First-principles data

Q: What does PBEsol give for carborundum (Imm2) (under biaxial strain of -1.6% in the (100) plane) (remark: without LO-TO splitting)?
A: The highest zone-center phonon is 966 cm-1.
Experimentally, unstrained SiC (3-layer polytype, F-43m) has a highest zone-centre phonon of 795 cm⁻¹ (Raman).

Q: What does AM05 give for ordered K1.5Na0.5Te2O5 (Pm)?
A: The volume is 22.4 Å³/atom.

Q: What does r²SCAN-L give for Cd3S2Se (Cmc21)?
A: The formation energy is -0.76 eV/atom.

Q: What does PBEsol give for Cd3SeTe2 (I-4m2)?
A: The highest zone-centre vibration of the computed cell is 169.1 cm⁻¹.

Q: What does HSE06 give for AgPd2Lu (C2/m)?
A: The computed band gap is 0.00 eV.

Q: What does rVV10 give for ordered WSe1.5Te0.5 (P3m1) (under biaxial strain of +3% in the (0001) plane)?
A: The lowest optical phonon at the zone centre (negative if imaginary) is 20.18 cm⁻¹.

Q: What does PET-MAD-S 1.6 (machine-learned potential) give for ordered Ba0.5Sr0.5LaAg4 (Immm)?
A: The bulk modulus is 50 GPa.

Task: estimate the PBEsol result for TaPtSi (P63mc).
Answer: volume 15.1 Å³/atom

Q: What does r2SCAN give for WMoHfC2 (R3m)?
A: The density is 12.66 g/cm³, the mean distance to the nearest neighbour is 2.153 Å, the lattice constant a is 3.158 Å and the mean distance from the Mo site to its 6 nearest neighbours is 2.233 Å.

Q: What does HSE06 give for Pb3NbTi2Mg6 (C2/m)?
A: The formation energy is 0.04 eV/atom.

Task: estimate the HSE06 result for In2Ir2B (Immm) (under an applied pressure of 3 GPa) (remark: without LO-TO splitting).
Answer: highest zone-center phonon 635 cm-1

Q: What does PBEsol give for SnCu2Ca2 (Cmmm)?
A: The volume is 21.4 Å³/atom.

Q: What does HSE06 give for PtFeP (P4/nmm)?
A: The lowest optical phonon at the zone centre (negative if imaginary) is 44.21 cm⁻¹.

Task: estimate the r2SCAN result for polar orthorhombic zirconium(IV) oxide (under biaxial strain of +0.5% in the (010) plane).
Answer: lowest optical phonon at the zone centre (negative if imaginary) 120.3 cm⁻¹, mean electronic relative permittivity 5.032 and long-wavelength refractive index (mean over directions) 2.243
In experiments on unstrained ZrO2 (phase not stated), the refractive index is 2.2 (at 633 nm). In experiments on unstrained ZrO2 (tetragonal, P42/nmc), the electronic permittivity is 4.9 (orientation average).

Task: estimate the rVV10 result for VAl3O4Cl4 (Fmm2).
Answer: volume 15.5 Å³/atom

Q: What does LDA (VWN) give for ZnCuNi2 (C2/m)?
A: The density of states within about 0.2 eV of the Fermi level is 0.721 states/eV per atom, the mean Fermi velocity is 4.011 10⁵ m/s and the largest spin moment on one atom is 0.000 μB.

Task: estimate the r2SCAN result for Al2BAs3 (P3m1) (uniaxially strained by +0.5% along [0001]).
Answer: lattice constant a 3.809 Å, lattice constant c 9.527 Å, density 4.015 g/cm³, mean distance to the nearest neighbour 2.272 Å, shortest distance from B to its first shell of neighbours 2.083 Å and longest distance from B to its first shell of neighbours 2.296 Å

Task: estimate the PBEsol result for CuPt2Y (P4/mmm) (remark: without LO-TO splitting).
Answer: highest zone-center phonon 210 cm-1

Q: What does PET-MAD-S 1.6+D3(BJ) (machine-learned potential) give for paraelectric barium aluminum oxide (uniaxially strained by +1.5% along [1-100])?
A: The lowest optical phonon at the zone centre (negative if imaginary) is 58.73 cm⁻¹.

Task: estimate the PBEsol result for Hg3BeS4 (P-43m).
Answer: bulk modulus 68 GPa

Q: What does SCAN give for L11 PtCu (R-3m) (+3% biaxial strain in the (11-20) plane)?
A: The density of states within about 0.2 eV of the Fermi level is 0.422 states/eV per atom and the mean Fermi velocity is 7.687 10⁵ m/s.

Task: estimate the PBEsol result for Al2ScN3 (I-4m2) ([001] axis strained by +2%, remaining dimensions unchanged).
Answer: energy relative to the unstrained cell 3.480 meV/atom and uniaxial stress, positive in tension 4.878 GPa

Q: What does r2SCAN give for CdTaTi2 (Fm-3m) (remark: doubtful: two programs disagree under PBEsol)?
A: The electron-phonon coupling constant λ is 0.811.

Q: What does evGW@r²SCAN give for InTaF6 (R-3m)?
A: The computed smallest direct gap is 8.865 eV.